Computed values

At the HSE06 hybrid DFT level, MoSi2N4 in No. 194 shows a computed smallest valence-to-conduction band separation at the same k-point of 2.60 eV, a ρ_calc of 4.54 g/cm^3 and an energy above the convex hull of competing phases of -63 meV per atom.
According to r²SCAN+U, potassium cobalt manganese oxide (KCoMn2O6) in No. 162 has a computed smallest valence-to-conduction band separation at the same k-point of 2.71 eV.
According to HSE06 hybrid DFT, HgCd3As2I3 in No. 205 has a computed smallest valence-to-conduction band separation at the same k-point of 1.91 eV, a computed band gap in the presence of spin-orbit coupling of 1.84 eV, a ρ_calc of 6.20 g/cm^3 and an energy above the convex hull of competing phases of 42 meV per atom.
According to HSE06 hybrid DFT, Be2AlPSe2 in No. 36 has a computed smallest valence-to-conduction band separation at the same k-point of 3.35 eV and a ρ_calc of 3.54 g/cm^3.
According to HSE06 hybrid DFT, aluminum titanium oxide (AlTiO3) in No. 155 has a computed smallest valence-to-conduction band separation at the same k-point of 1.23 eV.
According to r²SCANh, Cs4TlZr7Ti4Nb7O42 in No. 1 has a computed smallest valence-to-conduction band separation at the same k-point of 4.55 eV and a ρ_calc of 4.32 g/cm^3.
At the HSE06 hybrid DFT level, KSnAsTe in No. 127 shows a computed smallest valence-to-conduction band separation at the same k-point of 0.73 eV.
At the HSE06 hybrid DFT level, aluminum tantalum oxide (AlTa3O6) in No. 182 shows a computed smallest valence-to-conduction band separation at the same k-point of 2.66 eV.
According to HSE06 hybrid DFT, KTaWSi4N8 in No. 25 has a computed smallest valence-to-conduction band separation at the same k-point of 0.96 eV.
At the HSE06 hybrid DFT level, CaBi2O4 in P-1 shows a computed smallest valence-to-conduction band separation at the same k-point of 4.09 eV.
At the HSE06 hybrid DFT level, BaWNF5 in No. 4 shows a computed smallest valence-to-conduction band separation at the same k-point of 4.47 eV, a computed band gap in the presence of spin-orbit coupling of 4.41 eV and a ρ_calc of 5.28 g/cm^3.
According to HSE06 hybrid DFT, GeSiB2As4O13 in No. 1 has a computed smallest valence-to-conduction band separation at the same k-point of 5.77 eV, a computed band gap in the presence of spin-orbit coupling of 5.77 eV, a ρ_calc of 2.69 g/cm^3 and an energy above the convex hull of competing phases of 36 meV per atom.
According to HSE06 hybrid DFT, Cu2InBSe4 in I-4 has a computed smallest valence-to-conduction band separation at the same k-point of 1.72 eV.
According to HSE06 hybrid DFT, Si3B2C6 in No. 167 has a computed smallest valence-to-conduction band separation at the same k-point of 2.61 eV, a ρ_calc of 2.70 g/cm^3 and an energy above the convex hull of competing phases of 493 meV per atom.
At the HSE06 hybrid DFT level, WMoS4 in R3m shows a computed smallest valence-to-conduction band separation at the same k-point of 1.91 eV. Measurements on Mo0.5W0.5S2 (alloy, 2H, P63/mmc) find a smallest direct gap of 1.94 eV (80 K, reflectance spectroscopy).
At the r²SCANh level, Li3MgGeP3 in No. 9 shows a computed smallest valence-to-conduction band separation at the same k-point of 2.30 eV, a ρ_calc of 2.40 g/cm^3 and an energy above the convex hull of competing phases of 40 meV per atom.